Computed values

NbW3 in P4/mmm | DFT (PBEsol) | phonon-limited resistivity at 300 K: 4 μΩ cm
WMoRh2 in P4/mmm | DFT (r2SCAN) | phonon-limited resistivity at 300 K: 7 μΩ cm
Ti6In2N in P4/mmm | DFT (PBEsol) | phonon-limited resistivity at 300 K: 123 μΩ cm
SbRh3 in Pm-3m | DFT (r2SCAN) | phonon-limited resistivity at 300 K: 17 μΩ cm
NiAs2 in Pnnm, on the lattice of NiP2 | DFT (PBEsol) | phonon-limited resistivity at 300 K: 12 μΩ cm
BaRuZnGe2 in I-4m2 | DFT (r2SCAN) | phonon-limited resistivity at 300 K: 40 μΩ cm
NbWRuC in P-6m2 | DFT (PBEsol) | phonon-limited resistivity at 300 K: 34 μΩ cm
GaP2 in Pa-3, on the lattice of SiP2 | DFT (PBEsol) | phonon-limited resistivity at 300 K: 18 μΩ cm
CaZrPt2 in P4/mmm | DFT (r2SCAN) | phonon-limited resistivity at 300 K: 19 μΩ cm
W2Mo4C5Si in P3m1 | DFT (r2SCAN) | phonon-limited resistivity at 300 K: 29 μΩ cm
Pt3Ag5 in R-3m | DFT (r2SCAN) | phonon-limited resistivity at 300 K: 5 μΩ cm
TaW2MoCo2 in Fmm2, on the lattice of TaNb2MoCo2 | DFT (PBEsol) | phonon-limited resistivity at 300 K: 84 μΩ cm
RuCu3 in P-6m2 | DFT (PBEsol) | phonon-limited resistivity at 300 K: 17 μΩ cm
Y2Al2Se in R-3m, on the lattice of Y2Ga2Se | DFT (r2SCAN) | phonon-limited resistivity at 300 K: 37 μΩ cm
HfW2C2 in R-3m | DFT (r2SCAN) | phonon-limited resistivity at 300 K: 20 μΩ cm
SrMg2Sn2 in I4/mmm | DFT (PBEsol) | phonon-limited resistivity at 300 K: 56 μΩ cm
HfMoNi6 in P-6m2 | DFT (PBEsol) | phonon-limited resistivity at 300 K: 28 μΩ cm
TaV2 Laves phase in Fd-3m | DFT (PBEsol) | phonon-limited resistivity at 300 K: 81 μΩ cm
Au3Pd2In in P-6m2, on the lattice of Au3Ag2In | DFT (PBEsol) | phonon-limited resistivity at 300 K: 8 μΩ cm
YTiB4 in Immm | DFT (PBEsol) | phonon-limited resistivity at 300 K: 11 μΩ cm
Ta3Mo in Cmcm, on the lattice of V3Mo | DFT (r2SCAN) | phonon-limited resistivity at 300 K: 7 μΩ cm
MoPt5 in P-62m | DFT (r2SCAN) | phonon-limited resistivity at 300 K: 53 μΩ cm
HfGe in P6_3/mmc, started as NiAs type | DFT (PBEsol) (remark: doubtful: two programs disagree under PBEsol) | phonon-limited resistivity at 300 K: 25 μΩ cm; vs observed: HfGe (Pnma): resistivity = 160 μΩ cm (polycrystal, 293 K, four-probe)
PdAl4Si in I4_1/amd | DFT (r2SCAN) | phonon-limited resistivity at 300 K: 24 μΩ cm